First-principles data

Compound	Symmetry	experiment	Functional	Remark	Highest zone-center phonon [cm-1]
silicon	-	highest zone-centre phonon 520 cm⁻¹ (diamond cubic, single crystal, micro-Raman)	PET-OMAD, harmonic, on a structure that the potential relaxed and DFT didn't	without LO-TO splitting	506
CrBr3	R-3	highest zone-centre phonon 278 cm⁻¹ (rhombohedral BiI3 type, single crystal, Raman spectroscopy)	BEEF-vdW	without LO-TO splitting	278
3R-copper gallium oxide	-	highest zone-centre phonon 729 cm⁻¹ (rhombohedral delafossite, Raman spectroscopy)	MS2	without LO-TO splitting	713
indium(III) nitride	-	InN (F-43m): highest zone-centre phonon 457 cm⁻¹ (film, Raman scattering)	BEEF-vdW	without LO-TO splitting	533
rock salt rubidium bromide	-	RbBr (Fm-3m): highest zone-centre phonon 88 cm⁻¹ (film, far-infrared transmission)	LAK	without LO-TO splitting	98
cubic BaF2	Fm-3m	highest zone-centre phonon 240.9 cm⁻¹ (fluorite, single crystal, 300 K, Raman spectroscopy)	BLYP	without LO-TO splitting	226
platinum diselenide	P-3m1, trigonal	-	BLYP	it relaxed far from the starting structure; without LO-TO splitting	210
zinc blende cuprous chloride	-	highest zone-centre phonon 173 cm⁻¹ (single crystal, 80 K, Raman)	DFT (r2SCAN)	without LO-TO splitting	156